DFT results

According to HSEsol, Mg2TeSe [R3m] has a calculated band gap of 2.55 eV.

At the HSE06 level, rhombohedral K$_3$AuS$_2$ [R$\bar{3}$c, #167] shows a calculated band gap of 3.44 eV.

According to r2SCAN, Nb3VS6 [P6322] has a calculated band gap of 0.00 eV.

At the HSE06 level, triclinic CsSnS$_3$ [P$\bar{1}$, #2] shows a calculated band gap of 2.91 eV. In the lab, it shows a band gap of 2.44 eV (triclinic).

At the HSE06 level, β′-As$_2$Te$_3$ [P2$_1$/m, #11] shows a calculated band gap of 0.69 eV. In experiments on As2Te3 (C2/m), the band gap is 1.0 eV (298 K).

At the r²SCANh level, tetragonal Cs$_3$IO$_5$ [P4/nmm, #129] shows a calculated band gap of 3.27 eV.

At the DD-RSH-CAM with spin-orbit coupling level, tetragonal ordered Mg$_{0.25}$Hg$_{0.25}$Cd$_{0.5}$Se [I$\bar{4}$2m, #121] shows a calculated band gap of 1.93 eV.

At the r²SCANh level, monoclinic Y$_2$Te$_4$O$_{11}$ [C2/c, #15] shows a calculated band gap of 4.61 eV.

According to r2SCAN, ScAgSn2 [P4/mmm] has a calculated band gap of 0.00 eV.

According to HSE06, cubic MgCr$_2$O$_4$ [Fd$\bar{3}$m, #227] has a calculated band gap of 4.75 eV. Measurements on MgCr2O4 (Fd-3m) find a band gap of 3.47 eV (nanostructure, UV-vis absorbance).

According to HSE06, tetragonal AgMg$_2$GaS$_4$ [I$\bar{4}$2m, #121] has a calculated band gap of 3.28 eV.

At the HSE06 level, orthorhombic Ba$_3$GeO [Pnma, #62] shows a calculated band gap of 0.60 eV. Experiment gives it an optical gap of 0.58 eV (at an unstated temperature, by diffuse reflectance, on a polycrystal).

According to r2SCAN, monoclinic Sr$_2$Co(BO$_3$)$_2$ [C2/m, #12] has a calculated band gap of 1.66 eV. In the lab, it shows a band gap of 3.5 eV (powder, UV-vis diffuse reflectance).

According to HSE06, monoclinic Mg$_6$Te$_5$Se [C2/m, #12] has a calculated band gap of 1.18 eV.

According to HSE06, orthorhombic CaPbTi$_2$O$_6$ [Pmc2$_1$, #26] has a calculated band gap of 3.45 eV.

According to HSE06, orthorhombic NaLi$_2$AsO$_4$ [Pmn2$_1$, #31] has a calculated band gap of 6.17 eV.

According to r²SCAN+rVV10, La3NiCl3 [Pm-3m] has a calculated band gap of 0.00 eV.

According to r2SCAN, rhombohedral ZrSnO$_3$ [R$\bar{3}$c, #167] has a calculated band gap of 2.35 eV.

According to HSE06, tetragonal CaCd$_3$Se$_4$ [I$\bar{4}$2m, #121] has a calculated band gap of 2.20 eV.

According to HSE06, columbite-type CdV$_2$O$_6$ has a calculated band gap of 3.70 eV.

At the HSE06 level, trigonal YF$_3$ [P$\bar{3}$c1, #165] shows a calculated band gap of 10.02 eV.

At the r²SCANh level, tetragonal CaHgSi$_2$P$_4$ [I$\bar{4}$, #82] shows a calculated band gap of 1.25 eV.

At the HSE06 level, rhombohedral Ag$_4$Mn$_3$O$_8$ [R32, #155] shows a calculated band gap of 2.08 eV.

At the r2SCAN level, tetragonal MnSb$_2$ [I4/mcm, #140] shows a calculated band gap of 0.00 eV.